Simulation summary

Crystal & Space group & System & Theory & Remark & Result & experiment \\
\hline
tetragonal ordered Ge$_{0.2}$Si$_{0.8}$C & I$\bar{4}$ & -3% strain applied along the [110] axis & PBE & - & calculated E$_{g}$^dir 1.695 eV & - \\
K2NbBiO6 & R3 & - & PBEsol & - & ρ 4.890 g/cm3; mean nearest-neighbour distance 2.137 angstrom; length of lattice vector a 5.615 angstrom; c lattice constant 17.76 angstrom; mean distance d$_{avg}$ of the 6 nearest atoms from the K site 2.730 angstrom & - \\
cubic YSn$_{3}$ & Pm$\bar{3}$m & - & r2SCAN & - & frequency of the lowest Γ-point optical mode (negative values denote imaginary frequencies) 63.57 1/cm & - \\
YVS$_{6}$ & - & ultrathin sheet, ε$_{biax}$ = +2.4% in plane & PBEsol & doubtful: the average over energy may be far from the value at the Fermi level itself, and can even change the other way & density of states within about 0.2 eV of the Fermi energy 0.328 states/eV per atom & - \\
tetragonal Sr$_{2}$RuNbO$_{6}$ & P4/mmm & - & LDA & - & density of states within about 0.2 eV of the Fermi energy 0.330 states/eV per atom; spin polarisation near the Fermi level -13.50 %; maximum local spin moment 0.558 μ_B & - \\
monoclinic W$_{3}$GeSi$_{5}$ & Cm & - & PET-OMAD-S (machine-learned potential) & - & frequency of the lowest Γ-point optical mode (negative values denote imaginary frequencies) 152.9 1/cm & - \\
AgCuF4 & P21/c & +3.6% shear strain between [001] and [010] & PBEsol+D3 & doubtful: it relaxed to a cell whose proportions differ from the given one's by over 8% & strain energy E$_{s}$ 2.442 meV per atom; stress in shear 1.893 GPa & - \\
cubic PtTiSi & F$\bar{4}$3m & - & PBEsol & - & ρ 9.295 g/cm3; mean nearest-neighbour distance 2.505 angstrom; length of lattice vector a 5.786 angstrom; mean distance d$_{avg}$ of the 4 nearest atoms from the Ti site 2.505 angstrom & - \\
monoclinic Ta$_{5}$NbN$_{3}$ & Cm & - & PET-MAD-S 1.6 (machine-learned potential) & - & bulk elastic modulus 239 GPa & - \\
rhombohedral GaAlO$_{3}$ & R3m & (11$\bar{2}$0) in-plane biaxial strain of -0.8% & TASK & - & m$_{h}$* (harmonic average over directions) 0.886 m_0 & - \\
orthorhombic MoReS$_{2}$Te$_{2}$ & Imm2 & (001) in-plane biaxial strain of -1.5% & PBE & - & atomic volume 22.1 Å³ per atom & - \\
cubic ordered Zr$_{0.5}$Ti$_{0.5}$ & Pm$\bar{3}$m & 10 GPa & PET-OMat-S (machine-learned potential) & - & atomic volume 18.2 Å³ per atom & - \\
spinel magnesium gallate & Fd$\bar{3}$m & (001) in-plane biaxial strain of -1% & GFN1-xTB (tight binding) & - & atomic volume 11.0 Å³ per atom & - \\
rhombohedral TiNbCN & R3m & - & PET-OMat-S (machine-learned potential) & - & ΔE$_{f}$ -1.07 eV/atom & - \\
SrNi6B4 & P-3m1 & - & PBE & - & atomic volume 12.2 Å³ per atom & - \\
CsCl-type YZn & - & - & MS2 & - & density of states within about 0.2 eV of the Fermi energy 1.043 states/eV per atom; mean carrier speed at the Fermi energy 3.298 10⁵ m/s & - \\
trigonal In$_{2}$Ga$_{2}$Se$_{3}$Te & P3m1 & - & rev-vdW-DF2 & - & ΔE$_{f}$ -0.43 eV/atom & - \\
antiperovskite Sr$_{3}$PbO & - & - & LDA & - & atomic volume 26.0 Å³ per atom & volume 27.32 Å³/atom (diffraction) \\
orthorhombic Ta$_{2}$Ru$_{3}$Co$_{3}$ & Pmmm & - & PBEsol & - & density of states within about 0.2 eV of the Fermi energy 1.101 states/eV per atom & - \\
orthorhombic Hf$_{2}$ZrTiO$_{8}$ & C222 & - & PBEsol & - & ΔE$_{f}$ -3.40 eV/atom & - \\
trigonal ordered Sn$_{0.5}$Ge$_{0.25}$Si$_{0.25}$ & P3m1 & +1.5% biaxial strain in (0001), no Poisson relaxation & GFN1-xTB (tight binding) & - & frequency of the lowest Γ-point optical mode (negative values denote imaginary frequencies) 31.79 1/cm & - \\
orthorhombic W$_{3}$Nb$_{3}$PtAg & Pmmm & lattice parameters set to W$_{3}$Mo$_{3}$PtAg values & r2SCAN & - & bulk elastic modulus 297 GPa & - \\
Ni3Cu3Sn2 & Amm2 & - & LAK & - & atomic volume 14.0 Å³ per atom & - \\
full-Heusler CrCo$_{2}$Al & - & - & PBEsol & - & atomic volume 11.2 Å³ per atom & - \\